Simulation summary

revPBE gives MnAu2 (space group I4/mmm, no. 139) (+3% (001) biaxial strain) a DOS within ~0.2 eV of EF of 0.342 states/eV per atom, an average electron speed at the Fermi level of 7.710 10⁵ m/s, a spin polarization near EF of -8.52 % and a maximum site-projected spin moment of 3.915 μ_B. Experiment gives unstrained MnAu2 (I4/mmm) an ordered moment of 3.5 μB (for Mn).

PBE gives CuIr3Ni2 (space group P3m1, no. 156) a DOS within ~0.2 eV of EF of 1.289 states/eV per atom, a spin polarization near EF of -14.09 % and a maximum site-projected spin moment of 0.715 μ_B.

LDA predicts that CdI2-type titanium(IV) telluride (with the lattice vectors of ZrTe2) has a DOS within ~0.2 eV of EF of 0.488 states/eV per atom and an average electron speed at the Fermi level of 3.719 10⁵ m/s.

PBE gives FeCoPd2B4 (space group Pm, no. 6) a DOS within ~0.2 eV of EF of 0.301 states/eV per atom.

GFN1-xTB (tight binding) predicts that an atomically thin sheet of Mo3Nb2VS12 (in-plane εxx = εyy = +3%) has a DOS within ~0.2 eV of EF of 0.926 states/eV per atom, an E_strained − E_unstrained of 14.64 meV per atom and an average in-plane stress (tensile positive) of 2.325 N/m.

PBEsol gives a sheet of MoVSe4 (on the lattice of MoVS4) a DOS within ~0.2 eV of EF of 0.619 states/eV per atom.

PBE gives CdAl (space group R-3m, no. 166) a DOS within ~0.2 eV of EF of 0.359 states/eV per atom.

rev-vdW-DF2 gives Sr2N (distrontium nitride) (space group R-3m, no. 166) (with the lattice vectors of Ca2N) a DOS within ~0.2 eV of EF of 0.364 states/eV per atom and an average electron speed at the Fermi level of 4.131 10⁵ m/s.

LDA predicts that α-gold monoselenide (initial structure: C2/m, variant 2) has a DOS within ~0.2 eV of EF of 0.172 states/eV per atom.

PBEsol gives Pb2HfNbO6 (space group P4/mmm, no. 123) (external pressure of 5 GPa) a DOS within ~0.2 eV of EF of 0.350 states/eV per atom.

PBEsol gives Ag2Cu2Al (space group R3m) (+1.2% uniaxial strain along [0001]) (remark: doubtful: the k-mesh, or the interpolation on it, may be too coarse) a DOS within ~0.2 eV of EF of 0.280 states/eV per atom.

PBEsol predicts that PbZnTe2 (space group R-3m) has a DOS within ~0.2 eV of EF of 0.213 states/eV per atom and an average electron speed at the Fermi level of 6.192 10⁵ m/s.

PBE predicts that Zr3Nb2C5 (space group I4/mmm) (on the lattice of Ta3Nb2C5) has a DOS within ~0.2 eV of EF of 0.282 states/eV per atom.

r2SCAN predicts that CoAg (space group R-3m, no. 166) has a DOS within ~0.2 eV of EF of 0.504 states/eV per atom, an average electron speed at the Fermi level of 5.608 10⁵ m/s, a spin polarization near EF of -50.05 % and a maximum site-projected spin moment of 1.992 μ_B.

PBE+D3(BJ) gives CuCl2 (copper dichloride) (space group P-3m1, no. 164) a DOS within ~0.2 eV of EF of 1.172 states/eV per atom, an average electron speed at the Fermi level of 1.306 10⁵ m/s, a spin polarization near EF of -98.28 %, a maximum site-projected spin moment of 0.512 μ_B and a relative total energy (P4/mmm phase taken as zero) of -188.9 meV per atom. In the lab, CuCl2 (monoclinic layered, C2/m) shows an ordered moment of 0.5 μB (for Cu, 2 K, neutron powder diffraction).

SCAN gives LaY (space group P-6m2, no. 187) a DOS within ~0.2 eV of EF of 1.586 states/eV per atom and an average electron speed at the Fermi level of 3.076 10⁵ m/s.

PBEsol gives NiSi (nickel monosilicide) (space group Pmmn, no. 59) (+2.4% [010] uniaxial strain, lateral dimensions fixed) a DOS within ~0.2 eV of EF of 0.282 states/eV per atom, an average electron speed at the Fermi level of 5.704 10⁵ m/s, an E_strained − E_unstrained of 4.863 meV per atom and an applied uniaxial stress (σ > 0 for tension) of 5.886 GPa.

PBEsol+SOC gives rocksalt ytterbium(II) telluride a DOS within ~0.2 eV of EF of 1.032 states/eV per atom and an average electron speed at the Fermi level of 1.041 10⁵ m/s.

SCAN gives TaTi3Si4 (space group Pmmm, no. 47) a DOS within ~0.2 eV of EF of 0.509 states/eV per atom.

LDA gives ZnSiN2 (zinc silicon nitride) (space group P-6m2, no. 187) a DOS within ~0.2 eV of EF of 0.376 states/eV per atom.

LDA predicts that MoSiC2 (space group P3m1, no. 156) (remark: doubtful) has a DOS within ~0.2 eV of EF of 0.283 states/eV per atom.

PBE gives Hf4ZrC5 (space group R-3m) (-2.25% biaxial strain in the (0001) plane, other dimensions held) a DOS within ~0.2 eV of EF of 0.140 states/eV per atom.

optB88-vdW gives A15 trichromium silicide (external pressure of 16 GPa) a DOS within ~0.2 eV of EF of 0.662 states/eV per atom.

r2SCAN predicts that cubic perovskite barium ruthenium trioxide (space group Pm-3m, no. 221) has a DOS within ~0.2 eV of EF of 0.256 states/eV per atom, a spin polarization near EF of -50.87 % and a maximum site-projected spin moment of 1.607 μ_B.